First-principles data

Within B3LYP, tetragonal iron(II) selenide is found to have a calculated least direct gap of 2.04 eV.
Within revPBE, eta-AuSn4 [Ccce] is found to have a volume of 27 Å³ per atom. Experimentally, AuSn4 (Aea2) has a volume of 24.84 Å³/atom (diffraction).
Within r2SCAN meta-GGA, pretulite (scandium orthophosphate) is found to have a highest phonon at Γ with LO-TO splitting of 1199 cm⁻¹.
Within r2SCAN meta-GGA, Hf2Au [I4/mmm] is found to have a cohesive energy of 5.84 eV per atom.
Within r2SCAN+rVV10 with independent particles and G0W0's gap, where absorption reaches 1 per μm, galena (lead(II) sulfide) (on the r2SCAN+rVV10 structure) is found to have a calculated optical gap of 1.03 eV. Measurements on PbS (Fm-3m) find a band gap of 0.42 eV (300 K).
TlAgSe2 [P-31m] was studied in BLYP, where its volume equals 36 Å³ per atom. As measured, it has a volume of 28.01 Å³/atom (diffraction).
Within HISS, EuMg2Sb2 [P-3m1] (on the r2SCAN+rVV10 structure) is found to have a calculated least direct gap of 2.18 eV.
cubic tricobalt tetroxide was studied in vdW-DF3-opt2, where its bulk modulus equals 218 GPa. Experiment gives it a bulk modulus of 190.5 GPa (polycrystal, 295 K, resonant ultrasound spectroscopy).
Within HSE06+D3, double perovskite cesium sodium bismuth chloride is found to have a formation energy of -1.9 eV per atom.
Within revPBE+D3, Ce3Al [P63/mmc] is found to have a volume of 23 Å³ per atom. Measurements on it find a volume of 29.27 Å³/atom (diffraction).
Within r2SCANh, Sn4As3 [R-3m] is found to have a formation energy of 0.0 eV per atom.
potassium chromate(VI) [Pnma] was studied in revPBE (remark: it relaxed far from the starting structure), where its electronic permittivity equals 2.43.
rutile zinc difluoride was studied in revTPSS, where its elastic constant C33 equals 191 GPa, its elastic constant C44 equals 34.2 GPa and its elastic constant C66 equals 80.6 GPa. As measured, it has a C33 of 192.2 GPa, a C44 of 39.5 GPa and a C66 of 80.7 GPa.
theta-copper dialuminide was studied in PBE+D3, where its formation energy equals -0.1 eV per atom. In the lab, it shows a formation enthalpy of -40.2 kJ/mol, or -0.139 eV/atom (θ).
Within HSE06 hybrid DFT, scheelite-type gadolinium lithium fluoride (on the r2SCAN+D4 structure) (remark: on the structure from r²SCAN+D4, of the electrons alone, at long wavelengths) is found to have a refractive index of 1.49 and a birefringence of 0.0343.
cobalt(II) carbonate [R-3c] was studied in optB86b-vdW, where its elastic constant C33 equals 156 GPa, its elastic constant C44 equals 51.9 GPa and its elastic constant C66 equals 66.9 GPa.
thallium arsenic selenide [R3m] (on the r2SCAN+rVV10 structure) was studied in HSE06 hybrid DFT, where its calculated band gap equals 1.0 eV. As measured, it has a band gap of 1.3 eV.
Within PBE+D3, wolframite-type manganese molybdate (remark: D3 may have made this false) is found to have a formation energy of -1.9 eV per atom. As measured, MnMoO4 (C2/m) has a formation enthalpy of -2.058 eV/atom (298 K, solution calorimetry).
Within r2SCAN with its own U and V, Fe2Mo3O8 [P6_3mc] (on the r2SCAN+U structure) is found to have a spin moment of Fe of 3.49 μB. As measured, Fe2Mo3O8 (P63mc) has an ordered moment of 4.61 μB (hexagonal polar, for Fe, 1.7 K, neutron powder diffraction).
Within B3LYP, Fe2Ge3 [P-4c2] is found to have a volume of 16 Å³ per atom.
PbBi2S4 [Pnma] was studied in optB86b-vdW, where its formation energy equals -0.5 eV per atom.
LuNiSi3 [Cmmm] was studied in r2SCAN+rVV10, where its volume equals 16 Å³ per atom.
Within DFT (PBEsol), BiSbTeSe2 [R3m] (remark: of the electrons alone, at long wavelengths) is found to have a refractive index of 5.59 and a birefringence of 0.984.
cubic barium fluoride was studied in DFT (PBE) (remark: of the electrons alone, at long wavelengths), where its refractive index equals 1.53 and its birefringence equals 0.000. Measurements on it find a refractive index of 1.42 (at 10000 nm).
Y-124 [Cmmm] was studied in r2SCAN+D4, where its lattice constant a equals 3.849 Å, its lattice constant b equals 26.991 Å and its lattice constant c equals 3.844 Å. Measurements on it find a = 3.869, b = 27.201, c = 3.839 Å (diffraction, on the paper's own axes).
Within HSE06 hybrid DFT, WCl6 [R-3] is found to have a calculated band gap of 2.9 eV.
Within HSE06 hybrid DFT, Pt [Fm-3m] is found to have a lattice constant a of 3.934 Å. When it is measured, a = 3.91 Å (fcc, X-ray diffraction).
RbBa2P5O15 [Pc] was studied in DFT (PBEsol), where its volume equals 15 Å³ per atom. As measured, it has a volume of 14.94 Å³/atom (173 K, diffraction).
Within HSEsol, FeTe2O5Br [P2_1/c] is found to have a Debye temperature of 251 K.
Within r2SCAN meta-GGA, Ba2SmInSe5 [Cmc2_1] is found to have a lattice constant a of 4.320 Å, a lattice constant b of 19.126 Å and a lattice constant c of 13.432 Å. Measurements on Ba2SmInSe5 (Cmc21) find a = 4.287, b = 18.805, c = 13.25 Å (153 K, diffraction, on the paper's own axes).
Within SCAN, YAlO3 [Pnma] is found to have a lattice constant a of 5.318 Å, a lattice constant b of 7.363 Å and a lattice constant c of 5.172 Å. Experimentally, it has a = 5.32 Å (powder XRD, on the paper's own axes).
Within r2SCANh, Ba2ZnV2O8 [P2_1/c] is found to have a volume of 15 Å³ per atom. When it is measured, the volume is 15.12 Å³/atom (diffraction).